chalcostibite copper antimony disulfide (on the r2SCAN+rVV10 structure) was studied in G0W0 from HSE06, where its theoretical direct gap E_g^dir equals 1.82 eV. In experiments on CuSbS2 (Pnma), the smallest direct gap is 1.45 eV (powder, diffuse reflectance). Within r²SCAN with spin–orbit coupling, orthorhombic Pt5RuNi6 in Immm, orthorhombic is found to have an anisotropy constant K of 7.15 MJ/m³, a magnetic anisotropy energy (MAE) of 1.0 meV per magnetic atom, an anisotropy field of 27 T, a magnetic hardness parameter √(K/(μ₀M_s²)) of 4.45 and an upper limit of the energy product of 90 kJ/m³. Within r²SCAN+rVV10, orthorhombic HgCaNa2Sb2 in Pmc21, orthorhombic is found to have an electric field gradient (EFG) V_zz at mercury nuclei of 13.3 ×10²¹ V/m² and an EFG asymmetry (Hg) of 0.75. amorphous Sc0.9Sr0.1O1.45 on Si was studied in DFT-r2SCAN (remark: a learned potential made the glass; this method failed its lab check), where its ρ (insulator) equals 3.745 g cm⁻³ and its optical dielectric constant of the insulator equals 4.057. Ba at the In position (Ba_In) in bixbyite indium(III) oxide in Ia-3, cubic (site 8a at 0 0 0, in the growth that favours it most) was studied in r²SCAN with HSE06 band edges, where its E_form (E_F at midgap) equals 3.07 eV. cubic V4GaS8 in F-43m, cubic was studied in r²SCAN0, where its formation energy from the elements equals -1.40 eV atom⁻¹. The 197Au Mössbauer spectrum of monoclinic Au2PdLiO4 in C2/m, monoclinic was studied in DFT-r2SCAN, where its QS(Au) equals -2.71 mm/s, its electric field gradient (EFG) V_zz at gold nuclei equals -25.3 ×10²¹ V/m² and its EFG asymmetry (Au) equals 0.20. Within r²SCAN with spin–orbit coupling, orthorhombic Pt3CoSc4 in Pmmm, orthorhombic is found to have an anisotropy constant K of 0.19 MJ/m³ and a magnetic anisotropy energy (MAE) of 0.17 meV per magnetic atom. rhombohedral MnTeO2 in R-3m, rhombohedral was studied in DFT-r2SCAN, where its T_CW equals 4.4 K. Sr2PdAuSb2 in P-6m2 was studied in r²SCAN+rVV10, where its electric field gradient (EFG) V_zz at gold nuclei equals 34.2 ×10²¹ V/m², its EFG asymmetry (Au) equals 0.00, its Au quadrupolar coupling constant C_Q (absolute value) equals 452 MHz and its highest zero-field quadrupole resonance frequency of the Au nuclei equals 226 MHz. Within r²SCAN+U, tetragonal Al4Eu in I4/mmm, tetragonal is found to have a T_CW of 22 K. Experimentally, it has a Curie-Weiss temperature of 13 K. The 197Au Mössbauer spectrum of tetragonal AuVTi in P4/nmm, tetragonal was studied in DFT-r2SCAN, where its QS(Au) equals -1.91 mm/s, its electric field gradient (EFG) V_zz at gold nuclei equals -18.0 ×10²¹ V/m² and its EFG asymmetry (Au) equals 0.00. Within HSE06 with spin–orbit coupling, rhombohedral Ga2S3 (gallium sesquisulfide) in R-3m, rhombohedral is found to have a conductivity-to-relaxation-time ratio (undoped, a direction, 600 K) of 0.0012 ×10¹⁸ per Ω m s, a conductivity-to-relaxation-time ratio (undoped, a direction, 900 K) of 0.057 ×10¹⁸ per Ω m s, a σ_cc/τ at zero doping and T = 600 K of 0.0011 ×10¹⁸ per Ω m s and a σ_cc/τ at zero doping and T = 900 K of 0.043 ×10¹⁸ per Ω m s. Within DFT-HSE06, Sb at the Te position (Sb_Te) in monoclinic GeNb2Te4 in P21/c, monoclinic (site 4e at 0.06 0.01 0.38) is found to have a (0/1−) level relative to the valence band maximum of 0.03 eV and a (0/1−) level's depth below the conduction band minimum of 0.21 eV. Within r²SCAN with HSE06 band edges, Eu at the In position (Eu_In) in orthorhombic Ga2InN3 in Cmc21, orthorhombic (in equilibrium with the phases into which the crystal would decompose) is found to have an E_form (E_F at midgap) of 1.05 eV. orthorhombic GaRh3Ni in Cmcm, orthorhombic was studied in r²SCAN with spin–orbit coupling, where its anisotropy field equals 3.1 T and its magnetic hardness parameter √(K/(μ₀M_s²)) equals 2.58. Within r²SCAN+rVV10, a tetragonal AlInAs2 (001) [zincblende (100)]/tetragonal MgSiAs2 (001) junction, lattice match 2 is found to have a potential energy step across the interfacial dipole layer of 0.25 eV. Within DFT-r2SCAN, tetragonal AlIr5Mg2B2 in P4/mbm, tetragonal is found to have a minimum unscreened plasma energy over polarizations of 3.89 eV, a lowest plasmon frequency of 21.96 eV and an energy width ΔE of the hyperbolic window of 0.00 eV. Interstitial Sc in YSc2N3 in P-3m1 (in the growth that favours it most) was studied in r²SCAN with HSE06 band edges (remark: further charges may be stable), where its E_form at the VBM (q = +3) equals 1.84 eV and its E_form at the VBM (q = +2) equals 2.75 eV. Within r²SCAN+rVV10, a trigonal SiO2 (01-11)/rhombohedral AlF3 (10-14) junction is found to have a work of interfacial separation of 1.16 J/m2 and a dipole potential step across the interface of -1.75 eV. C6H12MnO14P2 in P-1 was studied in r²SCAN with spin–orbit coupling, where its anisotropy constant K equals 0.0048 MJ/m³ and its magnetic anisotropy energy (MAE) equals 0.0096 meV per magnetic atom. rhombohedral Al3AuHf2 in R-3m, rhombohedral was studied in DFT-r2SCAN, where its Au quadrupolar coupling constant C_Q (absolute value) equals 147 MHz and its highest zero-field quadrupole resonance frequency of the Au nuclei equals 73.6 MHz. triclinic C11H13BrN2O2S2 in P-1, triclinic was studied in r²SCAN+rVV10 shifted to the HSE06 gap, where its ν_d equals 5.7. Fe at the Al position (Fe_Al) in triclinic Al17O21N3 in P1, triclinic (site 1a at 0.0 1.0 0.51) was studied in r²SCAN with HSE06 band edges, where its (1+/0) level relative to the valence band maximum equals 0.60 eV and its (1−/2−) level's depth below the conduction band minimum equals 0.27 eV. Interstitial Al in anatase TiO2 in I41/amd was studied in r²SCAN with HSE06 band edges (remark: further charges may be stable), where its (2+/1+) level relative to the valence band maximum equals 3.62 eV and its (1+/0) level relative to the valence band maximum equals 3.63 eV. tetragonal ordered Ba0.5Sr0.5CuSF in P4mm, tetragonal was studied in r²SCAN with spin–orbit coupling, where its intrinsic conductivity per unit relaxation time (σ/τ) at T = 900 K equals 4.4e-05 ×10¹⁸ per Ω m s. hexagonal Ga6Au3Sr2 in P-62m, hexagonal was studied in DFT-r2SCAN, where its electric field gradient (EFG) V_zz at gold nuclei equals -10.9 ×10²¹ V/m² and its EFG asymmetry (Au) equals 0.50. Within HSE06 with spin–orbit coupling, rhombohedral InZn4As3 in R-3m, rhombohedral is found to have an undoped Seebeck coefficient at room temperature in the density-of-states scattering model of -2 uV/K, an undoped Seebeck coefficient at 600 K in the density-of-states scattering model of -4 uV/K and an undoped Seebeck coefficient at 900 K in the density-of-states scattering model of -5 uV/K. orthorhombic ordered Mg0.5Hg0.5S in Pmc21, orthorhombic was studied in DFT-r2SCAN, where its √⟨u²⟩ per Cartesian component for Mg at 0 K equals 0.061 angstrom, its √⟨u²⟩ per Cartesian component for Hg at 0 K equals 0.046 angstrom and its √⟨u²⟩ per Cartesian component for S at 0 K equals 0.054 angstrom. orthorhombic SnAg2BaS4 in I222, orthorhombic was studied in DFT-r2SCAN, where its √⟨u²⟩ per Cartesian component for Ag at 0 K equals 0.054 angstrom, its √⟨u²⟩ per Cartesian component for Ba at 0 K equals 0.044 angstrom, its √⟨u²⟩ per Cartesian component for Sn at 0 K equals 0.040 angstrom and its √⟨u²⟩ per Cartesian component for S at 0 K equals 0.056 angstrom. C2/m Ni3Sn4(100) on Pnma BaCO3(001) was studied in r²SCAN+rVV10 (remark: this method failed a lab check: work of separation), where its work of interfacial separation equals 0.37 J/m2. Hf at the Ta position (Hf_Ta) in monoclinic rubidium tantalate in C2/m, monoclinic (site 4h at 0 0.19 0.5, in the growth that favours it most) was studied in r²SCAN with HSE06 band edges, where its E_form at the VBM (q = 0) equals 1.47 eV and its E_form at the VBM (q = -1) equals 2.64 eV.